HISS gives Zr4VWN6 in C2/m, monoclinic (remark: not the ground state) a V/N of 11 Å³ per atom.
PBEsol gives Ni3Si (trinickel silicide) in I4/mmm, tetragonal a V/N of 10 Å³ per atom.
PET-MAD-S 1.6 (machine-learned potential) predicts that ordered Mg0.75Cd0.25O in C2/m, monoclinic has a V/N of 10 Å³ per atom.
r2SCAN predicts that La6Sc2SO in Fm-3m, cubic has a V/N of 31 Å³ per atom.
SevenNet-0 (machine-learned potential) predicts that ordered SnS0.4Te0.6 in Cm, monoclinic has a V/N of 30 Å³ per atom.
HSEsol+SOC predicts that TiMoCN in P4mm, tetragonal has a V/N of 10 Å³ per atom.
r2SCAN+D3(BJ) predicts that BSe (boron monoselenide) in R-3m, rhombohedral has a V/N of 16 Å³ per atom.
r2SCAN+rVV10 predicts that ordered Mg0.6Zn0.4Te in I-4m2, tetragonal has a V/N of 31 Å³ per atom.
optB88-vdW gives BaAg2SiSe2S2 in Fmm2 a V/N of 25 Å³ per atom.
LDA gives In2GaN2As in P3m1, trigonal a V/N of 17 Å³ per atom.
AM05 gives Y4SbS3 in I4/mmm, tetragonal a V/N of 23 Å³ per atom.
AM05 predicts that BaBi2B2O7 in R32, rhombohedral has a V/N of 15 Å³ per atom.
SevenNet-0 (machine-learned potential) gives Pb2BO3Br in P321, trigonal a V/N of 22 Å³ per atom.
MACE-MPA-0 (machine-learned potential) gives AgCuAl2O4 in P-6m2, hexagonal (-2.4% biaxial strain in the (0001) plane) a V/N of 10 Å³ per atom.
LDA predicts that IrAgCuGa in F-43m has a V/N of 14 Å³ per atom.
LDA predicts that Ba3HfZrTiO9 in P3m1 has a V/N of 13 Å³ per atom.
PBEsol predicts that ordered InP0.2Sb0.8 in I-4, tetragonal has a V/N of 33 Å³ per atom.
PBEsol gives scheelite-type calcium molybdate in I41/a, tetragonal a V/N of 13 Å³ per atom. Experiment gives it a volume of 12.99 Å³/atom (298 K, diffraction).
LDA predicts that MgAg2Cu in I4/mmm, tetragonal (-1.2% biaxial strain in the (110) plane) has a V/N of 15 Å³ per atom.
PBEsol gives VTiSi in I4/mmm, tetragonal a V/N of 14 Å³ per atom.
r2SCAN+SOC gives Ag3Au5 in Amm2, orthorhombic a V/N of 17 Å³ per atom.
PBEsol predicts that ordered Ta2Mo0.5W2.5 in P4/mmm, tetragonal has a V/N of 16 Å³ per atom.
r2SCAN predicts that InB4P4Sb in I-4, tetragonal has a V/N of 15 Å³ per atom.
r2SCAN+D3(BJ)-ATM predicts that Fr2LuAgBr6 in Fm-3m has a V/N of 35 Å³ per atom.